Calculated properties

crystal & symmetry & case & measured & method & volume [Å³ per atom] \\
\hline
tetragonal potassium hydrogen fluoride & I4/mcm, No. 140 & - & volume = 13.68 Å³/atom (diffraction) & PET-OMAD-S (machine-learned potential) & 13 \\
monoclinic Pb$_{6}$SSe$_{2}$Te$_{3}$ & C2, No. 5 & - & - & PBE & 32 \\
rhombohedral ordered LiTa$_{0.5}$Nb$_{0.5}$O$_{3}$ & R-3, No. 148 & -1.5% biaxial strain in the (0001) plane & - & MACE-MPA-0 (machine-learned potential) & 11 \\
trigonal ordered Sc$_{0.5}$In$_{0.5}$N & P-3m1, No. 164 & - & - & r2SCAN & 12 \\